HSE06 predicts that Li<sub>3</sub>Ba<sub>2</sub>TaN<sub>4</sub> (No. 15) has an atomic volume of 15.3 Å3/atom.
PBEsol gives BaSrAl2 (Cmcm) an atomic volume of 38.2 Å3/atom.
r2SCAN gives ordered CaAl<sub>3.5</sub>Ga<sub>0.5</sub> (No. 21) an atomic volume of 20.9 Å3/atom.
PBEsol predicts that TiPt<sub>8</sub> (No. 139) has an atomic volume of 14.9 Å3/atom. When it is measured, the volume is 14.96 Å³/atom (diffraction).
r2SCAN gives Rb<sub>2</sub>InBiBr<sub>6</sub> (No. 146) an atomic volume of 40.2 Å3/atom.
r2SCAN gives Mg<sub>3</sub>Zn<sub>3</sub>B<sub>2</sub>N<sub>6</sub> (No. 107) an atomic volume of 10.4 Å3/atom.
PBEsol gives In3GaP3Sb (Amm2) an atomic volume of 26.1 Å3/atom.
PBEsol predicts that Y3Ni2Si2 (Immm) has an atomic volume of 19.5 Å3/atom.
r2SCAN predicts that AgCu3Al3 (R3m) has an atomic volume of 14.2 Å3/atom.
PBEsol predicts that La<sub>3</sub>Pd<sub>2</sub>Au<sub>3</sub> (No. 63) has an atomic volume of 23.1 Å3/atom.
SevenNet-0 (machine-learned potential) predicts that SrNiSn<sub>2</sub> (No. 11) has an atomic volume of 24.9 Å3/atom.
PET-OMat-S (machine-learned potential) gives Ga3PSb2 (P3m1) an atomic volume of 26.9 Å3/atom.
SevenNet-l3i5 (machine-learned potential) gives ordered Nb<sub>3</sub>Mo<sub>0.25</sub>W<sub>0.75</sub> (No. 139) an atomic volume of 17.8 Å3/atom.
PBEsol gives Sc<sub>2</sub>IrRu<sub>3</sub>As<sub>4</sub> (No. 21) an atomic volume of 16.5 Å3/atom.
r2SCAN predicts that ZrTaAu<sub>8</sub> (No. 65) has an atomic volume of 18.0 Å3/atom.
PET-OMat-S (machine-learned potential) predicts that Hf2Pt2AlSb (I-42d) has an atomic volume of 20.7 Å3/atom.
SevenNet-0 (machine-learned potential) gives Ba<sub>2</sub>BiSbO<sub>6</sub> (No. 148) an atomic volume of 16.3 Å3/atom. Experiment gives Ba2BiSbO6 (R-3) a volume of 15.66 Å³/atom (diffraction).
PBEsol predicts that GaAl<sub>3</sub>As<sub>3</sub>Sb (No. 156) has an atomic volume of 24.3 Å3/atom.
r2SCAN gives Mg<sub>3</sub>Y<sub>3</sub>Pd<sub>2</sub>Au (No. 189) an atomic volume of 22.0 Å3/atom.
PET-OMAD-S (machine-learned potential) gives LaTaSi3 (P63/mmc) an atomic volume of 18.8 Å3/atom.
PBEsol predicts that YRhIn (No. 189) has an atomic volume of 20.6 Å3/atom.
HSE06 gives Sr<sub>4</sub>AgAu<sub>3</sub>Bi<sub>4</sub> (No. 215) an atomic volume of 30.3 Å3/atom.
r2SCAN gives Ag2B2SSe3 (P1) an atomic volume of 18.2 Å3/atom.
PET-OMAD-S (machine-learned potential) gives SrCuPtGe<sub>2</sub> (No. 119) an atomic volume of 18.8 Å3/atom.
PET-OMAD-S (machine-learned potential) gives Sn<sub>5</sub>Se<sub>5</sub>S (No. 12) an atomic volume of 26.0 Å3/atom.
HISS predicts that ordered Hf<sub>0.5</sub>Zr<sub>1.5</sub>Pd (No. 99) has an atomic volume of 19.9 Å3/atom.
PBEsol predicts that Cr5MoGe2 (P-4m2) has an atomic volume of 12.2 Å3/atom.
PET-OMat-S (machine-learned potential) predicts that TaV<sub>4</sub>Ni (No. 65) has an atomic volume of 13.8 Å3/atom.
TM predicts that LaScZnIn (No. 131) has an atomic volume of 24.4 Å3/atom.
PET-OMat-S (machine-learned potential) gives Rb2Mg2BiAs (Imma) an atomic volume of 33.8 Å3/atom.
PBE0 gives MgHgGePbP<sub>4</sub> (No. 82) an atomic volume of 24.2 Å3/atom.
PBEsol gives vacancy-ordered double perovskite Rb<sub>2</sub>ZrCl<sub>6</sub> an atomic volume of 28.8 Å3/atom. When Rb2ZrCl6 (Fm-3m) is measured, the volume is 29.29 Å³/atom (diffraction).